Calculated properties

| Compound | Space group | Case | experiment | Method | Remark | Result |
|---|---|---|---|---|---|---|
| cubic PrYAl$_4$ | F-43m, no. 216 | +2% biaxial strain in the (001) plane | - | DFT (PBE) | - | crystallographic density D$_x$ 4.333 g/cm3; mean nearest-neighbor separation 2.978 Å; distance from aluminum to the closest atom in its first coordination shell 2.825 Å; maximum first-shell bond length around aluminum 2.881 Å; strain perpendicular to the (001) plane -0.844 % |
| rhombohedral AuAlAsBr | R3m, no. 160 | - | - | DFT (PBE) | - | crystallographic density D$_x$ 5.852 g/cm3; mean nearest-neighbor separation 2.426 Å; unit cell dimension a 4.117 Å; c-axis length 21.97 Å; mean radius of the first coordination shell around the bromine site 2.445 Å |
| orthorhombic AuBi$_2$Sb$_2$ | Aea2, no. 41 | - | - | DFT (PBEsol) | - | crystallographic density D$_x$ 10.38 g/cm3; mean nearest-neighbor separation 2.878 Å; unit cell dimension a 6.590 Å; lattice constant b 12.81 Å; c-axis length 6.508 Å; Bi-site bond length averaged over the 4 nearest neighbours 3.101 Å |
| cubic LuLaCrGa$_6$ | F-43m, no. 216 | - | - | DFT (PBE) | - | crystallographic density D$_x$ 7.427 g/cm3; mean nearest-neighbor separation 2.652 Å; unit cell dimension a 8.885 Å; Lu-site bond length averaged over the 12 nearest neighbours 3.154 Å |
| tetragonal EuRh$_2$As$_2$ | I4/mmm, no. 139 | - | a = 4.067, c = 11.319 Å (single crystal, single-crystal X-ray diffraction) | DFT (PBE) | - | crystallographic density D$_x$ 8.803 g/cm3; mean nearest-neighbor separation 2.625 Å; unit cell dimension a 4.063 Å; c-axis length 11.60 Å; Rh-site bond length averaged over the 4 nearest neighbours 2.472 Å |
| monoclinic TaNbS$_5$ | Cm, no. 8 | - | - | DFT (PBE) | - | crystallographic density D$_x$ 3.560 g/cm3; mean nearest-neighbor separation 2.282 Å; unit cell dimension a 9.753 Å; lattice constant b 8.231 Å; c-axis length 6.533 Å; interaxial angle β in the conventional cell 129.4 ° |
| Sc3AuN | Pm-3m, no. 221 | - | - | DFT-LDA | - | crystallographic density D$_x$ 7.204 g/cm3; mean nearest-neighbor separation 2.330 Å; unit cell dimension a 4.304 Å; Au-site bond length averaged over the 12 nearest neighbours 3.043 Å |
| cubic MnCoNi$_2$ | F-43m, no. 216 | - | - | DFT (PBEsol) | - | crystallographic density D$_x$ 8.775 g/cm3; mean nearest-neighbor separation 2.422 Å; unit cell dimension a 5.594 Å; Mn-site bond length averaged over the 8 nearest neighbours 2.422 Å |
| CaSnZr2O6 | P4/mmm | - | - | DFT (PBEsol) | - | crystallographic density D$_x$ 5.227 g/cm3; mean nearest-neighbor separation 2.216 Å; unit cell dimension a 4.108 Å; c-axis length 8.229 Å; Ca-site bond length averaged over the 12 nearest neighbours 2.866 Å |
| trigonal Pb$_3$Si$_5$C$_4$Ge$_4$ | P3m1, no. 156 | at 5 GPa | - | r2SCAN meta-GGA | - | crystallographic density D$_x$ 6.367 g/cm3; mean nearest-neighbor separation 2.151 Å; mean radius of the first coordination shell around the lead site 2.224 Å |
| InYSb2N4 | Pmm2, no. 25 | - | - | DFT (PBE) | - | crystallographic density D$_x$ 6.968 g/cm3; mean nearest-neighbor separation 2.274 Å; unit cell dimension a 4.833 Å; lattice constant b 4.856 Å; c-axis length 5.110 Å; Sb-site bond length averaged over the 3 nearest neighbours 2.320 Å |
| cubic Sr$_2$ZrGeO$_6$ | Fm-3m, no. 225 | - | - | DFT (PBE) | - | crystallographic density D$_x$ 5.654 g/cm3; mean nearest-neighbor separation 2.119 Å; unit cell dimension a 7.995 Å; Zr-site bond length averaged over the 6 nearest neighbours 2.076 Å |
| tetragonal ordered Sn$_{0.5}$Ge$_{0.5}$O$_2$ | I-4, no. 82 | - | - | DFT (PBE) | - | crystallographic density D$_x$ 3.611 g/cm3; mean nearest-neighbor separation 1.804 Å; unit cell dimension a 5.470 Å; c-axis length 7.850 Å; Ge-site bond length averaged over the 4 nearest neighbours 1.770 Å |
| platinum (Pt) | - | - | density = 21.45 g/cm³ (native platinum), a = 3.924 Å (cubic) | DFT (PBE) | - | crystallographic density D$_x$ 20.81 g/cm3; mean nearest-neighbor separation 2.803 Å; unit cell dimension a 3.964 Å; shortest interatomic distance involving Pt 2.803 Å |
| orthorhombic VSi | Pnma, no. 62 | - | - | r2SCAN meta-GGA | - | crystallographic density D$_x$ 5.054 g/cm3; mean nearest-neighbor separation 2.406 Å; unit cell dimension a 6.006 Å; lattice constant b 3.647 Å; c-axis length 4.742 Å; V-site bond length averaged over the 7 nearest neighbours 2.499 Å |
| hexagonal YAgO$_2$ | P6$_3$/mmc, no. 194 | - | - | DFT (PBE) | - | crystallographic density D$_x$ 5.649 g/cm3; mean nearest-neighbor separation 2.126 Å; unit cell dimension a 3.531 Å; c-axis length 12.45 Å; shortest interatomic distance involving Ag 2.072 Å |
| cubic ScPb$_2$AsO$_6$ | Fm-3m, no. 225 | - | - | DFT (PBE) | - | crystallographic density D$_x$ 8.272 g/cm3; mean nearest-neighbor separation 2.090 Å; unit cell dimension a 7.969 Å; As-site bond length averaged over the 6 nearest neighbours 1.880 Å |
| trigonal vanadium dioxide (VO$_2$) | P-3m1, no. 164 | - | VO2 (monoclinic, P21/c): density = 4.65 g/cm³ (X-ray density) | PBE+D3(BJ) | - | crystallographic density D$_x$ 4.220 g/cm3; mean nearest-neighbor separation 1.942 Å; unit cell dimension a 2.879 Å; c-axis length 4.546 Å; O-site bond length averaged over the 3 nearest neighbours 1.942 Å |
| tetragonal MnFePdNi$_9$ | P4mm, no. 99 | - | - | DFT (PBE) | - | crystallographic density D$_x$ 8.927 g/cm3; mean nearest-neighbor separation 2.507 Å; unit cell dimension a 3.589 Å; c-axis length 10.76 Å; Pd-site bond length averaged over the 12 nearest neighbours 2.575 Å |
| monoclinic Al$_{10}$P$_8$SbAs | Pm, no. 6 | - | - | DFT (PBE) | - | crystallographic density D$_x$ 2.703 g/cm3; mean nearest-neighbor separation 2.398 Å; unit cell dimension a 6.852 Å; lattice constant b 3.959 Å; c-axis length 16.34 Å; interaxial angle β in the conventional cell 98.00 ° |
| tetragonal SrPbSn$_2$O$_6$ | I-42m, no. 121 | - | - | DFT (PBEsol) | - | crystallographic density D$_x$ 7.804 g/cm3; mean nearest-neighbor separation 2.168 Å; unit cell dimension a 5.681 Å; c-axis length 8.283 Å; Sn-site bond length averaged over the 6 nearest neighbours 2.062 Å |
| monoclinic trivanadium tetrasulfide (V$_3$S$_4$) | C2/m, no. 12 | - | a = 12.599, b = 3.282, c = 5.867 Å (diffraction, on the paper's own axes) | DFT (PBEsol) | - | crystallographic density D$_x$ 4.513 g/cm3; mean nearest-neighbor separation 2.332 Å; unit cell dimension a 12.37 Å; lattice constant b 3.189 Å; c-axis length 5.794 Å; interaxial angle β in the conventional cell 115.2 ° |
| L10 AuNi | - | - | - | DFT (PBE) | - | crystallographic density D$_x$ 14.77 g/cm3; mean nearest-neighbor separation 2.668 Å; unit cell dimension a 2.907 Å; c-axis length 3.402 Å; Ni-site bond length averaged over the 12 nearest neighbours 2.748 Å |
| monoclinic ScGa$_3$O$_6$ | Cm, no. 8 | - | - | DFT (PBEsol) | doubtful | crystallographic density D$_x$ 5.512 g/cm3; unit cell dimension a 11.12 Å; c-axis length 6.463 Å; interaxial angle β in the conventional cell 105.8 ° |